Computed values

When TiSiN<sub>2</sub>O in Cc is calculated with vdW-DF-C09, the reciprocal of the direction-averaged inverse hole effective mass is 2.035 mₑ.

When ordered AlP<sub>0.5</sub>As<sub>0.5</sub> in Cm (+1.6% biaxial strain in (001), no Poisson relaxation) is calculated with GGA-PBE, the reciprocal of the direction-averaged inverse hole effective mass is 0.286 mₑ, the total energy per atom referenced to zero strain is 6.283 meV atom⁻¹ and the average in-plane normal stress (+ tensile, − compressive) is 2.780 GPa.

When RbLiMgF<sub>4</sub> in P4/mmm (at p = 2 GPa) is calculated with r2SCAN meta-GGA (remark: doubtful), the reciprocal of the direction-averaged inverse hole effective mass is 3.699 mₑ.

When CsKSnCl<sub>6</sub> in F-43m is calculated with GGA-PBE (remark: doubtful), the reciprocal of the direction-averaged inverse hole effective mass is 1.933 mₑ.

In the lab, CdCr2S4 (Fd-3m) shows an ordered moment of 3 μB (normal cubic spinel, single crystal, for Cr, 2 K, SQUID magnetometry). When spinel cadmium chromium sulfide is calculated with r²SCAN+rVV10, the reciprocal of the direction-averaged inverse hole effective mass is 4.336 mₑ and the maximum local spin moment is 2.791 μ_B.

We ran mBJ on HfSnSi<sub>2</sub>O<sub>8</sub> in Immm and found that its reciprocal of the direction-averaged inverse hole effective mass is 1.868 mₑ.

When NaCa<sub>2</sub>LaTi<sub>4</sub>O<sub>12</sub> in P-42m (-0.8% biaxial strain parallel to (100)) is calculated with rev-vdW-DF2, the reciprocal of the direction-averaged inverse hole effective mass is 1.836 mₑ.

When CsRbLu<sub>2</sub>Se<sub>4</sub> in P1 is calculated with PBE+D3(BJ), the reciprocal of the direction-averaged inverse hole effective mass is 0.397 mₑ.

We ran vdW-DF on Rb<sub>2</sub>AgSbO<sub>4</sub> in P2<sub>1</sub>/m (remark: doubtful) and found that its reciprocal of the direction-averaged inverse hole effective mass is 1.837 mₑ.

When MgCu2HfTe4 in I-4 is calculated with GGA-PBEsol (remark: doubtful), the reciprocal of the direction-averaged inverse hole effective mass is 0.666 mₑ.

We ran mBJ on rutile tin dioxide in P4<sub>2</sub>/mnm and found that its reciprocal of the direction-averaged inverse hole effective mass is 1.744 mₑ.

When TiGeSi<sub>2</sub>O<sub>8</sub> in P3m1 (at p = 5 GPa) is calculated with PBEsol+U, the reciprocal of the direction-averaged inverse hole effective mass is 1.857 mₑ.

When CrO<sub>3</sub> (chromium trioxide) in Ama2 is calculated with GGA-PBE (remark: doubtful), the reciprocal of the direction-averaged inverse hole effective mass is 2.580 mₑ.

When HfSiO<sub>4</sub> (hafnium silicate) in I4<sub>1</sub>/amd (ε = +3.6% along [100], all other strain components zero) is calculated with optB88-vdW, the reciprocal of the direction-averaged inverse hole effective mass is 2.304 mₑ.

When InGa<sub>2</sub>N<sub>3</sub> in P3m1 (-2.4% uniaxial strain parallel to [1-100]) is calculated with GGA-PBEsol, the reciprocal of the direction-averaged inverse hole effective mass is 0.193 mₑ, the total energy per atom referenced to zero strain is 4.997 meV atom⁻¹ and the stress along the uniaxial loading direction (positive for tension) is -5.043 GPa.

When Sn<sub>5</sub>ZnO<sub>6</sub> in Pmm2 (ε = +2% along [010], all other strain components zero) is calculated with r²SCAN+D3(BJ), the reciprocal of the direction-averaged inverse hole effective mass is 0.920 mₑ, the total energy per atom referenced to zero strain is 1.815 meV atom⁻¹ and the stress along the uniaxial loading direction (positive for tension) is 1.953 GPa.

We ran GGA-PBEsol on GaBP<sub>2</sub> in P3m1 (remark: doubtful: the gap is so narrow that the bands may be inverted) and found that its reciprocal of the direction-averaged inverse hole effective mass is 0.320 mₑ.

When Pb<sub>2</sub>ZrTiO<sub>6</sub> (PZT 50/50) in Pmm2 is calculated with DFT-LDA (remark: doubtful), the reciprocal of the direction-averaged inverse hole effective mass is 0.516 mₑ.

Measurements on ZnO (wurtzite, P63mc) find a hole mass of 0.59 m_e (single value). When B3 zinc oxide is calculated with PBE+D4+U, the reciprocal of the direction-averaged inverse hole effective mass is 0.532 mₑ.

When Na<sub>4</sub>ZrCO<sub>6</sub> in C2 (+3% biaxial strain parallel to (010)) is calculated with DFT-LDA (remark: doubtful), the reciprocal of the direction-averaged inverse hole effective mass is 4.366 mₑ.

When ZnCdCu<sub>2</sub>F<sub>8</sub> in Cmme is calculated with GGA-PBE (remark: doubtful), the reciprocal of the direction-averaged inverse hole effective mass is 1.980 mₑ.

We ran GGA-PBEsol on LaCuSTe in P2<sub>1</sub>/c (-0.75% biaxial strain parallel to (010)) and found that its reciprocal of the direction-averaged inverse hole effective mass is 0.259 mₑ, its total energy per atom referenced to zero strain is 1.070 meV atom⁻¹ and its average in-plane normal stress (+ tensile, − compressive) is -0.947 GPa.

When LiAlO2 in P41212 (+1.6% biaxial strain in the (001) plane, other dimensions held) is calculated with r2SCAN meta-GGA, the reciprocal of the direction-averaged inverse hole effective mass is 2.632 mₑ.

When MgZn<sub>3</sub>Cd<sub>2</sub>O<sub>6</sub> in Cm is calculated with PW91, the reciprocal of the direction-averaged inverse hole effective mass is 0.435 mₑ.